Computed values

TaMo in R-3m was studied in DFT (r2SCAN), where its density equals 13.75 g/cm^3, its average nearest-neighbor distance equals 2.758 Å, its length of lattice vector a equals 9.165 Å and its lattice constant c equals 5.516 Å.
As₂In₃P in P3m1 was studied in DFT (PBE), where its density equals 5.091 g/cm^3, its average nearest-neighbor distance equals 2.629 Å, its length of lattice vector a equals 4.321 Å, its lattice constant c equals 10.59 Å and its average In-site bond length (4 nearest neighbors) equals 2.647 Å.
Within DFT (PBEsol), Ca5OSe4 in I4/mmm is found to have a density of 3.786 g/cm^3, an average nearest-neighbor distance of 2.676 Å, a length of lattice vector a of 4.072 Å, a lattice constant c of 28.16 Å and an average Se-site bond length (6 nearest neighbors) of 2.905 Å.
L12 Pt3Ni in Pm-3m (+1% biaxial strain in the (001) plane) was studied in DFT (PBE), where its density equals 18.19 g/cm^3, its average nearest-neighbor distance equals 2.740 Å, its d_min(Ni–first shell) equals 2.740 Å, its maximum distance from Ni to its first-shell neighbors equals 2.770 Å and its strain component in the direction normal to (001) equals -1.207 %.
Al₃As₂P in Imm2 was studied in DFT (PBE), where its density equals 3.209 g/cm^3, its average nearest-neighbor distance equals 2.419 Å, its length of lattice vector a equals 3.998 Å, its lattice constant b equals 11.99 Å, its lattice constant c equals 5.652 Å and its average Al-site bond length (4 nearest neighbors) equals 2.448 Å.
Pb2NbSnO6 in P4/mmm was studied in DFT (PBEsol), where its density equals 8.850 g/cm^3, its average nearest-neighbor distance equals 2.182 Å, its length of lattice vector a equals 4.077 Å, its lattice constant c equals 8.152 Å and its average Nb-site bond length (6 nearest neighbors) equals 2.016 Å.
cubic In₂S₄Zn was studied in DFT (PBEsol), where its density equals 4.744 g/cm^3, its average nearest-neighbor distance equals 2.431 Å, its length of lattice vector a equals 10.58 Å and its average Zn-site bond length (4 nearest neighbors) equals 2.362 Å. As measured, it has a density of 4.74 g/cm³ (spinel, prepared at 40 kbar and 670 K, quenched) and a = 10.622 Å.
Within DFT (PBEsol), In2Ga2AsSb3 in R3m is found to have a density of 5.605 g/cm^3, an average nearest-neighbor distance of 2.634 Å, a length of lattice vector a of 4.390 Å, a lattice constant c of 43.10 Å and an average As-site bond length (4 nearest neighbors) of 2.616 Å.
NbO₆Sr₂Zr in P4/mmm (starting from the P4mm structure) was studied in DFT (r2SCAN), where its density equals 5.503 g/cm^3, its average nearest-neighbor distance equals 2.202 Å, its length of lattice vector a equals 4.093 Å, its lattice constant c equals 8.201 Å and its smallest separation between any niobium atom and another atom equals 2.007 Å.
wurtzite CdO was studied in DFT (PBEsol), where its density equals 6.644 g/cm^3, its average nearest-neighbor distance equals 2.181 Å, its length of lattice vector a equals 3.621 Å, its lattice constant c equals 5.654 Å and its average Cd-site bond length (4 nearest neighbors) equals 2.187 Å. Measurements on CdO (rock-salt, Fm-3m) find a density of 8.15 g/cm³.
Within DFT (PBE), Al₂O₆PbZr in P3̄m1 is found to have a density of 5.941 g/cm^3, an average nearest-neighbor distance of 1.945 Å, a length of lattice vector a of 3.492 Å, a lattice constant c of 11.87 Å and an average Zr-site bond length (8 nearest neighbors) of 2.206 Å.
BaO₈PbW₂ in I4̄ was studied in DFT (PBEsol), where its density equals 7.388 g/cm^3, its average nearest-neighbor distance equals 1.941 Å, its length of lattice vector a equals 5.556 Å, its lattice constant c equals 12.23 Å and its average Pb-site bond length (8 nearest neighbors) equals 2.648 Å.